DFT results

GaInSeTe (P3m1, no. 156), 2D form, number of layers: 3
functional: PBE+D3(BJ)
calculated Eg (direct): 0.507 eV

skippenite (Bi2Se2Te) (R-3m, no. 166), 2D form, 1L
functional: HSE06@PBE
calculated Eg (direct): 1.901 eV
lab value: bulk Bi2Se2Te (alloy, R-3m): band gap 0.25 eV (ARPES at 10-80 K)

argutite (germania)
functional: PBEsol+D3(BJ)
calculated Eg (direct): 1.123 eV
lab value: band gap 4.68 eV (rutile)

Cl2KRb (R-3m, no. 166), (11-20) surface plane, thickness t = 9.0 Å
functional: PBE0@PBE
calculated Eg (direct): 6.346 eV

BiS3Sb (P2_1/m, no. 11), 2D form, 1L
functional: HSE06@PBE
calculated Eg (direct): 1.790 eV

AsIn3P2 (I-4m2, no. 119), (100) surface plane, thickness t = 4.3 Å
functional: HSE03
calculated Eg (direct): 2.177 eV

GeSi (Cm, no. 8), (010) surface plane, hydrogen-terminated film, 4.0 Å thick
functional: HSEsol
calculated Eg (direct): 2.767 eV

digallium triselenide, film, in (010) orientation,, ca. 12 Å thick
functional: PBE0@PBE
calculated Eg (direct): 2.846 eV

AlInP2 (Pmc2_1, no. 26)
functional: HSE06@PBE
calculated Eg (direct): 2.431 eV
lab value: In0.5Al0.5P (zincblende random alloy, F-43m): smallest direct gap 2.6 eV (film, low-temperature optical absorption)

Al2BaSi2 (Pnma, no. 62), (010) surface plane, thickness t = 4.3 Å
functional: PBE
calculated Eg (direct): 0.479 eV

indium monosulfide (Pnnm, no. 58)
functional: r2SCAN
calculated Eg (direct): 2.082 eV
lab value: smallest direct gap 2.44 eV (single crystal, 300 K, optical measurements)

hafnium orthosilicate (I4_1/amd, no. 141), (110) surface plane, thickness t = 7.0 Å
functional: HSE06@PBE
calculated Eg (direct): 5.963 eV

Si4C3Ge (Cm), (010) surface, 8.1 Å film
functional: PBE+D3
calculated Eg (direct): 0.829 eV

YSc4N5 (C2/m), (100) surface, 14.1 Å film
functional: PBE
calculated Eg (direct): 0.321 eV

CuPt-ordered GaInP2
functional: PBE0@PBE
calculated Eg (direct): 1.849 eV
lab value: band gap 1.8 eV (CuPt-ordered, 298 K, approximate, spontaneously ordered sample)

Y2Sc3AlN6 (C2/m), (010) surface, 14.6 Å film
functional: rVV10
calculated Eg (direct): 0.468 eV

Al2AsSb (R3m, no. 160), (11-20) surface plane, thickness t = 10.6 Å
functional: PBEsol
calculated Eg (direct): 1.010 eV

BiSbSeTe2 (Pm, no. 6), 2D form, number of layers: 2
functional: r2SCAN+D3(BJ)
calculated Eg (direct): 0.562 eV

Sc2Se2Te (R3m, no. 160), 2D form, 1L
functional: rev-vdW-DF2
calculated Eg (direct): 1.034 eV

GeSiO4 (P-421m), (100) surface, 6.5 Å film
functional: PBE
calculated Eg (direct): 2.980 eV

Pb3S2Se (I4/mmm, no. 139)
functional: LAK
calculated Eg (direct): 0.871 eV

3R-tungsten disulphide, 2D form, 1L
functional: PBE
calculated Eg (direct): 1.923 eV
lab value: bulk WS2 (3R, R3m): smallest direct gap 2.06 eV (77 K, A exciton transition energy, exciton binding not added)

AgP2S6Sc (P-31c, no. 163), 2D form, number of layers: 2
functional: LDA
calculated Eg (direct): 1.775 eV

GeSi3 (R3m, no. 160), (11-20) surface plane, hydrogen-terminated film, 9.7 Å thick
functional: HSE06@PBE
calculated Eg (direct): 1.648 eV

zirconium(IV) sulfide (P2_1/c, no. 14), (010) surface plane, thickness t = 6.3 Å
functional: PBEsol
calculated Eg (direct): 1.048 eV

alpha-CsCl (Pm-3m), (110) surface, 5.7 Å film
functional: PBE
remark: doubtful
calculated Eg (direct): 4.947 eV
lab value: bulk CsCl (CsCl type, Pm-3m): band gap 8.3 eV (mostly low-temperature values)

α-SnS (Pnma), (110) surface, 3.8 Å film
functional: PBE
calculated Eg (direct): 1.142 eV
lab value: bulk SnS (orthorhombic layered, Pnma): smallest direct gap 1.33 eV (single crystal, 300 K, spectroscopic ellipsometry)

AlN2Y (R3m, no. 160), (11-20) surface plane, thickness t = 5.1 Å
functional: LDA
calculated Eg (direct): 1.017 eV

CdO2Zn (R3m, no. 160)
functional: HSE06
calculated Eg (direct): 1.389 eV

orthorhombic magnesium silicon nitride (Pna2_1, no. 33), (100) surface plane, thickness t = 13.3 Å
functional: PBE
calculated Eg (direct): 2.277 eV
lab value: MgSiN2 (Pna21): smallest direct gap 6.35 eV (film, optical transmittance)

CaSrTe2 (P4/mmm, no. 123), (110) surface plane, thickness t = 19.4 Å
functional: HSE06@PBE
calculated Eg (direct): 2.594 eV

C2SiZr (P3m1, no. 156)
functional: WC
calculated Eg (direct): 0.686 eV